Task: estimate the r²SCAN result for Zn2CrAs2O9 in P1.
Answer: largest atomic spin magnetic moment 2.070 μ_B

Q: What does PBEsol+U give for RbNiF₃ (rubidium nickel trifluoride) in No. 221?
A: The largest atomic spin magnetic moment is 1.775 μ_B.

Task: estimate the PBE+U result for Na₂Li₃NiF₈ in No. 12.
Answer: largest atomic spin magnetic moment 2.330 μ_B

Q: What does LDA+U give for Li₂CoTiO₄ in No. 2?
A: The largest atomic spin magnetic moment is 2.612 μ_B.

Q: What does PBE give for CrVO4-type PVO₄ in No. 63 (under uniaxial strain of -2.4% in the [100] direction) (remark: not the ground state)?
A: The largest atomic spin magnetic moment is 1.504 μ_B, the E(ε) − E(0) is 4.398 meV atom⁻¹ and the uniaxial stress (+ tensile, − compressive) is -5.257 GPa.
When PVO4 (Cmcm) is measured, the ordered moment is 0.8 μB (for V, at 2 K, by neutron diffraction, on a powder).

Q: What does PBE give for Hf₂TiVO₈ in No. 8?
A: The largest atomic spin magnetic moment is 1.047 μ_B.

Q: What does r²SCAN give for Ca₂NiAlO₅ in No. 46?
A: The largest atomic spin magnetic moment is 1.090 μ_B.

Q: What does PBE give for LaCr₉Ge₄ in No. 140?
A: The largest atomic spin magnetic moment is 0.000 μ_B.

Task: estimate the PBE result for TiV₂Ni₃ in No. 147.
Answer: largest atomic spin magnetic moment 0.000 μ_B

Task: estimate the r²SCAN result for spinel ZnCr2S4 in Fd-3m (-1% uniaxial strain along [001]).
Answer: largest atomic spin magnetic moment 2.763 μ_B

Q: What does PBE+U give for EuCo₁₂B₆ in No. 166?
A: The largest atomic spin magnetic moment is 6.660 μ_B.

Q: What does HSE06 give for Ba₂FeTaO₆ (barium iron tantalate) in No. 123?
A: The largest atomic spin magnetic moment is 4.236 μ_B.

Task: estimate the PBE+U result for Zn₂CrFeO₅ in No. 194.
Answer: largest atomic spin magnetic moment 4.320 μ_B

Task: estimate the PBE result for LiFeCl₄ in No. 65 (remark: not the ground state; doubtful).
Answer: largest atomic spin magnetic moment 3.859 μ_B

Task: estimate the r²SCAN result for Mg₂CoTa₂O₈ in No. 15.
Answer: largest atomic spin magnetic moment 2.710 μ_B

Q: What does HSE03 give for HfNbTi₂O₈ in No. 65?
A: The largest atomic spin magnetic moment is 0.396 μ_B.

Q: What does PBE give for La₂ScTiO₆ in No. 123?
A: The largest atomic spin magnetic moment is 0.263 μ_B.

Q: What does rev-vdW-DF2 give for MoVSe4 in P-6m2 (-2.25% biaxial strain in the (0001) plane, other dimensions held)?
A: The largest atomic spin magnetic moment is 0.676 μ_B, the E(ε) − E(0) is 13.70 meV atom⁻¹ and the mean in-plane stress (negative in compression) is -4.933 GPa.

Task: estimate the TASK result for K₂NiO₂ in No. 139 (ε_biax = -3.6% in the (001) plane, all other strains zero).
Answer: largest atomic spin magnetic moment 1.425 μ_B

Task: estimate the PBE+U result for CaEu2Al3Si3 in P63/mmc.
Answer: largest atomic spin magnetic moment 6.720 μ_B

Task: estimate the PBE+U result for Rb₂Pd₃CrO₆ in No. 166.
Answer: largest atomic spin magnetic moment 2.930 μ_B

Task: estimate the LAK result for VF₃ (vanadium trifluoride) in No. 167.
Answer: largest atomic spin magnetic moment 1.871 μ_B

Task: estimate the PBE result for 2H-barium manganese trioxide in No. 194 (remark: not the ground state).
Answer: largest atomic spin magnetic moment 2.875 μ_B
Measurements on BaMnO3 (P63/mmc) find an ordered moment of 1.31 μB (for Mn, 1.7 K, neutron powder diffraction).

Task: estimate the WC result for CaRuO₂Te in No. 123 (remark: doubtful).
Answer: largest atomic spin magnetic moment 0.000 μ_B